Calculated properties

With DFT-PBE, we obtain for cubic Na3PSe4 (space group I-43m) an energy of formation of -0.8 eV/atom. Calculations on CuNi3Sn2Bi (space group Cm) with PET-OMat-S (machine-learned potential) yield an energy of formation of 0.0 eV/atom. Calculations on ordered Ge0.5Sn0.5O (space group P4mm) with rev-vdW-DF2 yield an energy of formation of -1.3 eV/atom. Calculations on Mg3Sn2O7 (space group Cmc21) with DFT-PBEsol yield an energy of formation of -2.2 eV/atom. With rSCAN, we obtain for Rh2O3(II)-type In2O3 (remark: doubtful: it includes the strain energy of another functional's geometry) an energy of formation of -1.8 eV/atom. Experimentally, In2O3 (Ia-3) has a formation enthalpy of -925.8 kJ/mol (298 K, Kubaschewski thermochemical tables). Calculations on ζ-Ta4C3 (space group R-3m) with DFT-PBE (remark: doubtful: it includes the strain energy of another functional's geometry) yield an energy of formation of -0.7 eV/atom. With r2SCAN+D3(BJ), we obtain for ZnSiN2 (space group P-6m2) an energy of formation of 0.3 eV/atom. Calculations on ordered In0.5Ga0.5Te (space group P-6m2) with PBE+D3 yield an energy of formation of -0.4 eV/atom. Calculations on sulvanite Cu3NbSe4 with DFT-PBEsol yield an energy of formation of -0.4 eV/atom. With PET-OMat-S (machine-learned potential), we obtain for SnPbSi2Ge4 (space group I-4) an energy of formation of 0.1 eV/atom. Calculations on ordered PtS0.25SeTe0.75 (space group Cm) with r2SCAN+D3(BJ) yield an energy of formation of -0.4 eV/atom. Calculations on EuPd2As2 (space group P4/mmm) with PET-OMat-S (machine-learned potential) yield an energy of formation of -0.8 eV/atom. With DFT-PBE, we obtain for ZnSiO3 (space group Ibam) (initial space group C2/c) an energy of formation of -2.2 eV/atom. In experiments on ZnSiO3 (orthorhombic, Pbca), the formation enthalpy is -1232 kJ/mol. Calculations on LaAu (space group Cmcm) with DFT-PBEsol yield an energy of formation of -0.8 eV/atom. With DFT (LDA), we obtain for TiMoIr3Co3 (space group P-4m2) (remark: doubtful: it includes the strain energy of another functional's geometry) an energy of formation of -0.4 eV/atom. Calculations on cubic BaZrO3 (space group Pm-3m) with DFT (LDA) yield an energy of formation of -3.7 eV/atom. Experimentally, it has a formation enthalpy of -1780 kJ/mol (298 K, Barin's thermochemical tables). With DFT-PBE, we obtain for W2TeO9 (space group Cmmm) an energy of formation of -1.7 eV/atom. Calculations on MgSn2ZnO4 (space group Pmmm) with DFT-r2SCAN yield an energy of formation of -1.3 eV/atom. Calculations on W3PtS8 (space group P-6m2) with rev-vdW-DF2 yield an energy of formation of -0.7 eV/atom. With DFT-PBEsol, we obtain for ordered Mg0.25Zn0.75S (space group Pm) an energy of formation of -1.0 eV/atom. Calculations on Cd2SeTe (space group R3m) with WC yield an energy of formation of -0.5 eV/atom. Calculations on TaPtTe4 (space group P2/m) with LAK (remark: doubtful: it includes the strain energy of another functional's geometry) yield an energy of formation of -0.2 eV/atom. With DFT (LDA), we obtain for Ba2CaNb3O9 (space group Cmmm) (remark: doubtful: it includes the strain energy of another functional's geometry) an energy of formation of -3.3 eV/atom. With DFT (LDA), we obtain for CoNiGeSi (space group P4mm) an energy of formation of -0.4 eV/atom. With rSCAN, we obtain for Pb2SnS2Se (space group Imm2) (remark: doubtful: it includes the strain energy of another functional's geometry) an energy of formation of -0.6 eV/atom. Calculations on TiNbO4 (space group Cmmm) with LAK (remark: doubtful: it includes the strain energy of another functional's geometry) yield an energy of formation of -3.0 eV/atom. Calculations on BaSc2HfO6 (space group P4/mmm) with SevenNet-0 (machine-learned potential) yield an energy of formation of -2.9 eV/atom. Calculations on SiCO4 (space group C2) with LAK (remark: doubtful: it includes the strain energy of another functional's geometry) yield an energy of formation of -2.0 eV/atom. Calculations on MoNbN2 (space group P321) with DFT-PBEsol yield an energy of formation of -0.9 eV/atom. With PBE+D3(BJ), we obtain for PbZnSeTe (space group R3m) an energy of formation of -0.4 eV/atom. With TPSS, we obtain for Zr2Ni (space group I4/mcm) (remark: doubtful: it includes the strain energy of another functional's geometry) an energy of formation of -0.3 eV/atom. Experimentally, it has a formation enthalpy of -93.61 kJ/mol (298 K, direct synthesis calorimetry). Calculations on perovskite MgCNi3 with DFT-PBEsol (remark: doubtful: it includes the strain energy of another functional's geometry) yield an energy of formation of -0.1 eV/atom.